{"formula": "ZnPbTe2", "sg": "P4/mmm, tetragonal", "xc": "PBEsol", "volume per atom [Å³/atom]": 28.5}
{"formula": "Y2Pd3ZnSi4", "sg": "P-4m2, tetragonal", "xc": "LDA", "volume per atom [Å³/atom]": 16.3}
{"formula": "Mn2GeIn", "sg": "P4/mmm, tetragonal", "xc": "PBEsol", "volume per atom [Å³/atom]": 14.2}
{"formula": "Mn2Sn", "sg": "P-62m, hexagonal", "case": "spin-unpolarized", "xc": "PBEsol", "volume per atom [Å³/atom]": 13.8, "experimental value": "Mn2Sn (P63/mmc): volume = 15.23 Å³/atom (diffraction)"}